DFT results

- europium hydride (EuH2) [Pnma, #62]: r²SCAN+rVV10 V/N 13.1 Å³/atom; vs observed: volume 14.20 Å³/atom (diffraction)
- intermetallic Rh2NbGa [Fm-3m, #225]: DFT-r2SCAN V/N 14.9 Å³/atom